First-principles data

vdW-DF-C09 run on hexagonal graphite (carbon), V_C⁰ center (site 1 of 2), 48-atom supercell, referenced to the pure elements (remark: doubtful: it includes the strain energy of another functional's geometry) finished: ΔE_f = 8.05 eV
HSE06@PBE run on ordered AlP0.5As0.25Sb0.25(010) surface (space group #8), 10.1 Å thin film finished: conduction band minimum below the vacuum level = 4.28 eV
DFT (PBEsol) run on NaAgO (space group F-43m), (110) surface, 5.9 Å film finished: ionization energy = 3.79 eV
DFT-LDA run on ZrTi2SnS8 (space group P2), sheet, 1 layer (remark: doubtful: the cell's symmetry or starting geometry may have kept it from a lower structure) finished: conduction band minimum below the vacuum level = 6.18 eV
HSE06+D4 run on ordered Hg0.8Zn0.2S(11-20) surface (space group #160), 8.3 Å thin film finished: ionization energy = 6.29 eV
rev-vdW-DF2 run on MoSnSe4 (space group #187), In_Sn center, on 1 of 4 sublattice sites finished: ΔE_sub = -0.21 eV
DFT-LDA run on Cs3AgO (space group P63/mmc) (remark: doubtful) finished: hole effective mass (harmonic mean over directions) = 6.896 m_0
r2SCAN meta-GGA run on Sc3YB8 (space group #191) finished: crystal density = 4.036 g cm⁻³, mean nearest-neighbour distance = 2.058 Å, cell length a = 6.373 Å, cell length c = 3.629 Å, Y–neighbour distance averaged over the 12 closest atoms = 2.615 Å, Sc–neighbour distance averaged over the 12 closest atoms = 2.574 Å
DFT (PBE) run on Zr6CN3 (space group #146), B_N center (site 1 of 3), on 1 of 9 sublattice sites finished: cell length a = 5.706 Å, cell length c = 15.90 Å, avg. dopant–NN distance (6 neighbors) = 2.377 Å, volume change per atom = 1.286 %
DFT (PBEsol) run on ordered Cd0.5Zn0.5Se (space group #156) finished: calculated electronic band gap = 0.64 eV; vs measured: Cd0.5Zn0.5Se (alloy, F-43m): band gap 2.1 eV (experimental value quoted from Adachi's 2009 compilation)
rVV10 run on ordered FePS1.5Se1.5 (space group #8), nanosheet, 2-layer stack finished: mean nearest-neighbour distance = 2.207 Å, geometric thickness (center to center of the outermost atoms) = 9.975 Å, average layer spacing d_avg = 6.546 Å
RPBE run on ordered Sn0.5Ge0.25Si0.25(11-20) surface (space group #160), 6.4 Å layer with hydrogen surface passivation finished: calculated lowest direct band-gap energy E_dir = 1.480 eV
DFT (PBE) run on aluminum nitride, Pb_Al center, -1.5% (0001) epitaxial strain, dopant fraction 1/18 finished: ΔE_sub = 7.11 eV
revPBE+D3(BJ) run on ordered AlTe0.25Se0.25S0.5 (space group #156) finished: calculated largest energy gap near the Fermi level = 0.310 eV, calculated HOMO-LUMO energy gap ΔE_HL = 0.310 eV
DFT (PBEsol) run on ScLuSi2O7 (space group #5), Cd_Sc center, on 1 of 4 sublattice sites (remark: doubtful: it includes the strain energy of another functional's geometry) finished: ΔE_sub = 8.59 eV
HSE06 hybrid DFT run on ordered CdGe0.5Si0.5O3 (space group #146) finished: calculated electronic band gap = 3.42 eV